optB86b-vdW gives hexagonal Tm(OH)$_3$ (remark: 4f moments left out) a magnetic moment of 0.00 μB per atom. r2SCAN+U predicts that Ni$_4$CoO$_5$ [I4/m] has a magnetic moment of 0.00 μB per atom. When VBO3 (R-3c) is measured, the saturation moment per atom is 0.362 μB (single crystal, static magnetisation). DFT (PBE) predicts that VBO$_3$ [P$\bar{1}$] has a magnetic moment of 0.00 μB per atom. r2SCAN0 gives MgSiO3 post-perovskite [Cmcm] a magnetic moment of 0.00 μB per atom. DFT (r2SCAN) predicts that BaSrV2O6 [Fm-3m] has a magnetic moment of 0.20 μB per atom. DFT (r2SCAN) gives GdSc$_2$B$_6$ [P6/mmm] a magnetic moment of 0.82 μB per atom. DFT (PBE) gives Ti$_6$ZnAl [P$\bar{6}$m2] a magnetic moment of 0.00 μB per atom. r2SCAN+rVV10 predicts that TlLuTe$_2$ [P6$_3$/mmc] has a magnetic moment of 0.00 μB per atom.